Computed values

Within HSE06+D3, CsSrSb (Pnma) is found to have a calculated smallest valence-to-conduction band separation at the same k-point of 2.20 eV, a calculated E_gap with SO coupling of 2.08 eV, a density of 4.60 g/cc and a ΔE vs. competing phases of -30 meV atom⁻¹. Within HSE06, double perovskite NaBa2ReO6 is found to have a calculated smallest valence-to-conduction band separation at the same k-point of 3.35 eV and a calculated E_gap with SO coupling of 3.27 eV. SrBi4Ti4O15 (Cmc21) was studied in HSE06, where its calculated smallest valence-to-conduction band separation at the same k-point equals 4.17 eV. Within HSE06, KCuMgSnS4 (P31) is found to have a calculated smallest valence-to-conduction band separation at the same k-point of 2.42 eV, a density of 3.19 g/cc and a ΔE vs. competing phases of 34 meV atom⁻¹. Within HSE06, RbPt2IrSe6 (C2/m) is found to have a calculated smallest valence-to-conduction band separation at the same k-point of 2.00 eV. SrAg2GeS4 (I222) was studied in HSE06, where its calculated smallest valence-to-conduction band separation at the same k-point equals 1.65 eV. Within HSE06+D3, Ga4GeSb2Te (I-42m) is found to have a calculated smallest valence-to-conduction band separation at the same k-point of 1.07 eV, a calculated E_gap with SO coupling of 0.74 eV, a density of 5.63 g/cc and a ΔE vs. competing phases of 7 meV atom⁻¹. OsSbS (Fdd2) (ISPIN = 1) was studied in r²SCAN+rVV10, where its calculated smallest valence-to-conduction band separation at the same k-point equals 1.11 eV. In experiments on OsSbS (P21/c), the band gap is 1.2 eV (powder, 300 K, handbook value). CaInGaO4 (P4122) was studied in HSE06, where its calculated smallest valence-to-conduction band separation at the same k-point equals 3.78 eV. Within HSE06, Y2W3O12 (P213) is found to have a calculated smallest valence-to-conduction band separation at the same k-point of 6.30 eV and a calculated E_gap with SO coupling of 6.25 eV. Within r²SCAN+U, LiAlCr2V2O8 (Cmc21) is found to have a calculated smallest valence-to-conduction band separation at the same k-point of 1.47 eV. GeSi7 (P63mc) was studied in HSE06, where its calculated smallest valence-to-conduction band separation at the same k-point equals 0.93 eV, its calculated E_gap with SO coupling equals 0.90 eV, its density equals 2.74 g/cc and its ΔE vs. competing phases equals 10 meV atom⁻¹. Within HSE06, Na2Sr4(O2)5 (P21/c) is found to have a calculated smallest valence-to-conduction band separation at the same k-point of 4.74 eV and a calculated E_gap with SO coupling of 4.73 eV. Within HSE06, NdYN2 (Pna21) (remark: 4f levels left out) is found to have a calculated smallest valence-to-conduction band separation at the same k-point of 2.05 eV and a calculated E_gap with SO coupling of 1.95 eV. Within HSE06, HgMo2Te4 (R-3m) is found to have a calculated smallest valence-to-conduction band separation at the same k-point of 1.48 eV. Cs7AsTe2 (P2/m) was studied in r²SCAN+rVV10, where its calculated smallest valence-to-conduction band separation at the same k-point equals 0.52 eV.